Computed values

Calculations on CdNaP (P63mc, #186) with PET-OMAD-S (machine-learned potential) (remark: without LO-TO splitting) yield a maximum zone-center phonon frequency (no LO-TO splitting) of 271 cm^-1.

With r²SCAN+rVV10, we obtain for MoTi3Si3Ge (Pmm2, #25) (+2.4% isotropic strain within the (100) plane) (remark: doubtful) an elastic strain energy of 10.70 meV/atom.

Calculations on ordered SrZr0.5Ti0.5O3 (Amm2, #38) (at the lattice parameters of Ba2ZrTiO6) with DFT (PBE) yield a directional harmonic mean hole mass ⟨1/mh*⟩⁻¹ of 1.624 m0.

Calculations on Zr3HfO8 (P4/mmm) (at 6 GPa) with r²SCAN+SOC yield an electron effective mass m* of 0.88 m0.

Calculations on ordered Mg0.75Zn0.25O (Pm-3m, #221) with PBE0 yield a computed band gap Eg of 5.13 eV.

Calculations on Pd2NiPtGe4 (Pm) with DFT (PBEsol) yield a shortest Pt–X distance (X in the first shell) of 2.524 Å and a longest center-to-vertex distance in the Pt coordination polyhedron of 2.937 Å.

Calculations on niobium monophosphide (I41md, #109) (+0.75% isotropic strain within the (001) plane) with DFT (PBE) (remark: without LO-TO splitting) yield a maximum zone-center phonon frequency (no LO-TO splitting) of 378 cm^-1. Experimentally, unstrained NbP (I41md) has a highest zone-centre phonon of 391 cm⁻¹ (single crystal, Raman at room temperature).

Calculations on ordered Si0.5Ge0.5 (P63mc, #186) (initial structure: P63mc) with r2SCAN meta-GGA (remark: doubtful: it includes the strain energy of another functional's geometry) yield a heat of formation of 0.04 eV/atom.

Calculations on platinum dialuminide (I4/mmm, #139) (-3% isotropic strain within the (001) plane) with PET-OMat-S (machine-learned potential) yield a lowest optical-branch frequency at the BZ center (negative for an imaginary mode) of 174.2 cm^-1.

With DFT (PBEsol), we obtain for Pd2YSi2 (I4/mmm, #139) an electronic density of states near the Fermi level (within about 0.2 eV) of 0.486 states/eV per atom.

With DFT (PBEsol), we obtain for NiRuSi4 (R-3m, #166) an electronic density of states near the Fermi level (within about 0.2 eV) of 0.346 states/eV per atom.

Calculations on Nb2Ru3HfN6 (P3m1, #156) with MACE-MPA-0 (machine-learned potential) (remark: doubtful: it relaxed to a cell whose proportions differ from the given one's by over 8%; without LO-TO splitting) yield a maximum zone-center phonon frequency (no LO-TO splitting) of 525 cm^-1.

Calculations on Co2K14O9 (P-3, #147) with r2SCAN meta-GGA yield a magnetic moment of 0.24 μB per atom.

With DFT (PBE), we obtain for MgTa2O6 (P42/mnm) (-0.8% uniaxial strain along [001]) (remark: doubtful: the k-points may have missed a band edge, or a crossing of bands) an electron effective mass m* of 1.32 m0.

Calculations on NaK5S3 (P-62m, #189) with DFT (PBEsol) yield a computed minimum direct band gap of 1.399 eV.

With r2SCAN meta-GGA, we obtain for Zn5V4 (I4/mmm, #139) a computed band gap Eg of 0.00 eV.

Calculations on ordered Mg0.4Cd0.6S0.2Te0.8 (Cm, #8) (-2.4% uniaxial deformation along [010]) with DFT (PBE) yield a longest center-to-vertex distance in the Cd coordination polyhedron of 2.864 Å and an average lateral strain of 0.806 %.

Calculations on ordered Al0.75In0.25 (I4/mmm, #139) (-1% isotropic strain within the (001) plane) with DFT (PBEsol) (remark: doubtful: the k-mesh, or the interpolation on it, may be too coarse; without LO-TO splitting) yield a maximum zone-center phonon frequency (no LO-TO splitting) of 254 cm^-1.

Calculations on W2MoTaN4 (P3m1) (-1.2% uniaxial strain along [1-100]) with SevenNet-l3i5 (machine-learned potential) yield an atomic volume of 10.5 Å³ per atom.

Calculations on ordered Ta0.5Nb0.5N (Pmm2, #25) with DFT (PBE) yield a longest center-to-vertex distance in the Nb coordination polyhedron of 2.254 Å.

With DFT-LDA, we obtain for ordered MgSn0.5Ge0.5O3 (R3, #146) an electron effective mass m* of 0.33 m0.

Calculations on Sc4Ga3BN8 (Pm) (at 6 GPa) with DFT (PBE) yield an electron effective mass m* of 0.35 m0.

Calculations on barium ferroniobate (P4/mmm, #123) (+0.8% isotropic strain within the (110) plane) with DFT (PBEsol) yield a strain perpendicular to the (110) plane of -0.454 %.

Calculations on GaNiMn2N (P4/mmm, #123) (sheared by +5.4% between the [001] and [100] axes) with DFT (PBEsol) yield an electronic density of states near the Fermi level (within about 0.2 eV) of 0.549 states/eV per atom, a spin polarisation of the electronic states near the Fermi level of -1.20 %, a maximum site-projected spin moment of 1.614 μB, an elastic strain energy of 6.384 meV/atom and a shear stress τ of 3.742 GPa.

With r2SCAN meta-GGA, we obtain for cubic perovskite yttrium monoaluminate a directional harmonic mean hole mass ⟨1/mh*⟩⁻¹ of 0.750 m0.

With DFT (PBEsol), we obtain for NbFePb2O6 (P4/mmm, #123) (sheared by +3% between the [001] and [100] axes) an avg. NN distance rNN of 2.101 Å, a shortest Fe–X distance (X in the first shell) of 1.977 Å and a longest center-to-vertex distance in the Fe coordination polyhedron of 1.981 Å.

With DFT (PBEsol), we obtain for Nb2TaLi3O9 (Cm, #8) (remark: without LO-TO splitting) a maximum zone-center phonon frequency (no LO-TO splitting) of 898 cm^-1.

Calculations on ordered Sn0.0625Si0.4375Ge0.5 (Cm, #8) (+2.4% isotropic strain within the (100) plane) with DFT (PBE) yield a unit cell dimension a of 13.20 Å, a b lattice parameter of 4.105 Å, a cell length c of 14.24 Å, a ρ of 3.923 g/cm3, an avg. NN distance rNN of 2.450 Å and a shortest Ge–X distance (X in the first shell) of 2.404 Å.

Calculations on 4H-carborundum with DFT-LDA yield a unit cell dimension a of 3.066 Å, a cell length c of 10.04 Å, a ρ of 3.259 g/cm3, an avg. NN distance rNN of 1.877 Å, a shortest C–X distance (X in the first shell) of 1.876 Å and a longest center-to-vertex distance in the C coordination polyhedron of 1.887 Å. As measured, it has a = 3.08 Å (4H, may contain about 1 at% Al, X-ray diffraction) and a density of 3.22 g/cm³ (4H, 298 K, from lattice parameters).

With DFT (PBE), we obtain for Hf2VO6 (P-3m1) a magnetic moment of 0.11 μB per atom.

With DFT (PBEsol), we obtain for Ca2GeO4 (P21/c) an average Ge-site bond length (4 nearest neighbors) of 1.765 Å.

Calculations on silicon(IV) selenide (Ibam, #72) (-3.6% uniaxial deformation along [001]) with PBE+D3(BJ) yield a unit cell dimension a of 5.623 Å, a b lattice parameter of 9.888 Å, a cell length c of 5.630 Å, a ρ of 3.948 g/cm3, an avg. NN distance rNN of 2.289 Å and a shortest Se–X distance (X in the first shell) of 2.289 Å. In experiments on SiSe2 (Ibam), a = 5.76, b = 6.03, c = 9.76 Å (diffraction, on the paper's own axes). In experiments on unstrained SiSe2 (Ibam), the density is 3.65 g/cm³.